DFT results

transition-state theory on rev-vdW-DF2//r2SCAN+rVV10 predicts that the reaction Ru(EtCp)2 → C14H17Ru* + H* (by C-H scission; Ru(EtCp)2 = bis(ethylcyclopentadienyl)ruthenium) at a full inhibitor layer of aniline (bound by aniline → C6H6N* + ½ H2; 5.4 per nm²), less one molecule per cell, on clean Cu(111) surface (1.48 nm² supercell, gas pressure 10 Pa) (remark: not checked against measurements; assumes that the H is carried off; with estimated vibrations) has a log10 of the net rate per site in s⁻¹, ignoring competing reactions (150 °C) of -21.2, a log10 of the net rate per site in s⁻¹, ignoring competing reactions (250 °C) of -17.3 and a log10 of the net rate per site in s⁻¹, ignoring competing reactions (350 °C) of -14.5.
r2SCAN+rVV10 predicts that the reaction O-H* + SiH(NMe2)3 → O-Si(NMe2)3* + H2 (first ligand exchange) on amorphous SiO2 with 4.1 OH per nm² (1.45 nm² cell) (remark: one patch of a glass that a learned potential made) has a zero-point correction to the activation barrier (from the adsorbed state) of -0.12 eV, a zero-point correction to the transition-state energy (relative to the separated reactants) of -0.11 eV, a zero-point correction to the adsorption energy before reaction of 0.01 eV and a zero-point correction to the reaction energy (from the separated reactants to the separated products) of -0.23 eV.
r2SCAN+rVV10 predicts that atomic O adsorbed on fluorinated rutile SnO2(110), with 4.7 terminal F and 4.7 bridging F per nm² (surface concentration 0.78E14 cm-2) has a net Bader charge on the adsorbate of -0.53 e, a vacuum level shift on adsorption of 0.00 eV and a magnitude of the adsorbate's Hirshfeld spin moment of 0.00 μB.
scalar-relativistic MP2 predicts that an isolated Li⁰–Rh⁰ atom pair (lowest-lying state found, unrestricted orbitals) (remark: unlike r2SCAN's) has a net number of unpaired spins (1.5 Å apart) of 0.00 and a net number of unpaired spins (1.6 Å apart) of 0.00.
PBE0-D3(BJ)/SMD//B3LYP-D4 with no outer waters predicts that the aqueous conversion of [ZrF3(OH)(H2O)4] (dodecahedral, singlet) to [ZrF3(OH)(H2O)3] (capped octahedral, singlet) (balanced by liquid water) (remark: not checked against measurements) has a standard Gibbs energy change at 25 °C of -4.8 kJ/mol.
HSE gives a defect pair of a germanium-for-gallium substitution and a hydrogen interstitial in wurtzite GaN in #186 (μ_tot(q = +2) = 0 μB, μ_tot(q = +1) = 1 μB, q = +2 in a metastable atomic configuration) (remark: one charge is never the lowest (negative U); the pair isn't bound at some charges; from an extrapolated curve; such barriers missed their lab check, and real ones can be far lower) a classical capture barrier from the configuration-coordinate curves (electron capture at charge +2) of 0.14 eV, a Marcus capture barrier (electron capture at charge +2) of 0.06 eV and a Marcus capture barrier (hole capture at charge +1) of 0.09 eV.
HSE gives a defect pair of a nitrogen-for-oxygen substitution and an oxygen vacancy in β-Ga₂O₃ (energetically preferred configuration in each charge state) (remark: the supercell may bias an open shell's anisotropy; its two charges lie on unlike sites or axes; not checked against measurements) a transition level above the valence band top at a hydrostatic volume change of -1.5% (+2/+1) of 1.444 eV, a transition level above the valence band top at a hydrostatic volume change of +1.5% (+2/+1) of 1.434 eV, a transition level above the valence band top at -2% biaxial strain in the (001) plane (+2/+1) of 1.394 eV, a transition level above the valence band top at +2% biaxial strain in the (001) plane (+2/+1) of 1.413 eV, a transition level above the valence band top at -1% strain under uniaxial stress along [100] (+2/+1) of 1.434 eV and a transition level above the valence band top at +1% strain under uniaxial stress along [100] (+2/+1) of 1.442 eV.
rev-vdW-DF2 predicts that CoO in R3m (remark: has imaginary modes; open d shells are described poorly without a U) has a volume of 11.1 Å³ per atom. Measurements on CoO (Fm-3m) find a volume of 9.71 Å³/atom (diffraction).
RPBE on r2SCAN+rVV10 geometries gives one Ni atom on free-standing graphene with a six-atom hole (one ring) whose 6 rim atoms each carry one H (remark: not checked against measurements) a barrier to pass through the sheet from where it lands of 0.94 eV.
r2SCAN-D4//ωB97X-D3(BJ) predicts that gaseous NbH2⁺ (quintet, rearranged, cation of: niobium dihydride) has an electronic energy of the triplet relative to the quintet of 0.56 eV.
HISS gives a-InGaZnO (In:Ga:Zn = 3:2:1) with one O atom replaced by N (O site originally coordinated by two Ga (1.85, 1.97 Å) and two In (2.25, 2.63 Å), Fermi level at the CBM, relative to ½N₂ and ½O₂) (remark: a learned potential made the glass; not checked against measurements, and a related check on crystals missed; a single hole may be bound too weakly; one site in one model) a formation energy (charge 0) of 4.61 eV.
ωB97M-V//ωB97X-D3(BJ) gives the gas-phase reaction HfCp2Cl2 + Si(O)(OSiH3)2 → Hf(OSi(OSiH3)2(cyclo[CHCHCHCHCH]))CpCl2 (second reactant: a molecular model of a silanone, which is an Si=O; surface modeled: silica) a Eckart tunneling factor at the highest transition state (100 °C) of 1, a Eckart tunneling factor at the highest transition state (200 °C) of 1, a Eckart tunneling factor at the highest transition state (300 °C) of 1 and a Eckart tunneling factor at the highest transition state (400 °C) of 1.
PBEsol + Boltzmann transport with a constant relaxation time predicts that Hf₂CuSi₄ in #63 (DFT-r2SCAN optimised structure, c0 < a0 < b0) (remark: the same calculation in r2SCAN missed its lab check on Hall coefficients for a constant mean free path; a component's sign depends on the scattering that is assumed; so anisotropic that a polycrystal's value can lie far from the mean) has an ordinary weak-field Hall coefficient at 295 K (negative if electron-like) (field along a) of 7.87 ×10⁻¹⁰ m³/C, an ordinary weak-field Hall coefficient at 295 K (negative if electron-like) (field along b) of -1.45 ×10⁻¹⁰ m³/C, an ordinary weak-field Hall coefficient at 295 K (negative if electron-like) (field along c) of 7.00 ×10⁻¹⁰ m³/C and an ordinary weak-field Hall coefficient at 295 K (negative if electron-like) (averaged over directions) of 4.47 ×10⁻¹⁰ m³/C.
LAK on r2SCAN geometries predicts that a Ga atom (bonded to 4 O; 3.55 Å from the defect) at interstitial H (charge -1; as a hydroxyl; nearest metals Zn at 2.6 Å, In at 2.7 Å, In at 2.8 Å, In at 3.0 Å and Ga at 3.2 Å) in non-crystalline In–Ga–Zn oxide with [In]:[Ga]:[Zn] = 2:2:1 (remark: such values missed their lab check; a learned potential made the glass; metals trap two of the electrons, and in HSE06 such forms are almost never as stable as charge +1; includes a lasting rearrangement of the glass) has a quadrupole coupling C_Q of ⁷¹Ga of 17.5 MHz.
PBEsol on r2SCAN+rVV10 geometries gives an isolated slab with 8 metal-atom layers built from bulk P42/nmc HfO₂ in the (100) orientation (indices for (a, b, c) = (3.6, 3.6, 5.2) Å, 1 NH₃(ads) per 37 Å² on each side) (remark: not checked against measurements; it may have no barrier to the lower form; sensitive to the arrangement of H; only metastable) a magnitude of the difference between its faces' vacuum levels of 0.00 eV.
r2SCAN-D4//ωB97X-D3(BJ) gives the gas-phase ion-pair formation e⁻ + Zr(CH2Ph)Cl3 → ZrCl3⁻ + CH2Ph⁺ + e⁻ (remark: not checked against measurements; a ground state's spin is unsure) a thermochemical threshold energy at 0 K of 8.60 eV.